Sr3V2O8 (R-3m)
functional: WC
calculated smallest direct gap: 3.853 eV
measured: band gap 3.75 eV (powder, UV-vis diffuse reflectance)

rhombohedral Ga3N2Sb (R32)
functional: r²SCAN
hole eff. mass (directional harmonic avg.): 1.810 m_0

hexagonal hafnium nickel germanide HfNi6Ge6 (P6/mmm)
functional: PBEsol
atomic volume: 13 Å3/atom

cubic intermetallic WMg6 (Fm-3m)
functional: PET-OMAD-S (machine-learned potential)
softest optical mode frequency at q = 0 (negative if unstable): 27.56 cm⁻¹